r2SCAN meta-GGA predicts that tetragonal Al$_{3}$V$_{7}$ (space group I4/m, tetragonal) has a computed bandgap energy of 0.00 eV.
the Hubbard-I limit (on PBEsol, with multiplets scaled to measurement) predicts that EuBO3 (space group Pnma) has a Hubbard-I lanthanide valency of 3 and a valence-band-to-4f charge-transfer energy of 3.1 eV.
r2SCAN+rVV10 predicts that Cr2H(NH2)5 (space group Pm) has a total magnetic moment per atom of 0.00 μB per atom.
r2SCAN+rVV10 gives orthorhombic AgFeS$_{2}$ (space group Pmc2$_{1}$, orthorhombic) an enthalpy of formation of -0.41 eV/atom.
GGA-PBEsol gives hexagonal B$_{2}$Ir$_{3}$Th (space group P6/mmm, hexagonal) an enthalpy of formation of -0.71 eV/atom.
r2SCAN meta-GGA gives cubic NaO$_{6}$Os$_{2}$ (space group Fm$\bar{3}$m, cubic) a maximum on-site magnetic moment of 0.53 Bohr magnetons, a volume magnetization μ$_{0M}$ of 0.00 T, a spin polarization ratio at the Fermi energy (absolute value) of 0.0 % and a magnetic energy difference ΔE = E$_{other}$ − E$_{FM}$ (lowest-energy other order) of -29 meV per magnetic atom.
r2SCAN+rVV10 predicts that monoclinic Br$_{3}$Y$_{2}$ (space group C2/m, monoclinic) has an energy relative to the most stable decomposition products of -14 meV/atom.
GGA-PBE gives tetragonal CuLa$_{2}$NiO$_{4}$ (space group I4/mmm, tetragonal) a total magnetic moment per atom of 0.00 μB per atom.
r2SCAN+U gives tetragonal AlCrMgO$_{4}$ (space group P4$_{1}$22, tetragonal) an E$_{AFM}$ − E$_{FM}$ at the same geometry of -30.5 meV per magnetic atom, a change in ferromagnetic stabilization energy per 1% increase in volume of 1.92 meV per magnetic atom, a relative volume excess of the ferromagnetic state over the antiparallel spin state of 0.22 %, a local moment size ratio m$_{FM}$/m$_{AFM}$ of 1.01, a percentage loss of antiferromagnetic stabilisation energy (vs FM) under 1% tensile volumetric strain of 6.3 % and an AFM stabilization energy relative to FM order at identical geometry of 30 meV per magnetic atom.
GGA-PBE predicts that hexagonal KO$_{6}$Os$_{2}$ (space group P6$_{3}$/mmc, hexagonal) has a total magnetic moment per atom of 0.00 μB per atom.
HSE06 hybrid DFT predicts that orthorhombic CuLiTe$_{4}$Y$_{2}$ (space group Pmc2$_{1}$, orthorhombic) has a computed bandgap energy of 1.66 eV.
GGA-PBE gives rhombohedral LiO$_{3}$Sb (space group R$\bar{3}$, rhombohedral) a density of 4.92 g/cm³, an energy relative to the most stable decomposition products of 18 meV/atom and an E$_{coh}$ of 4.37 eV/atom.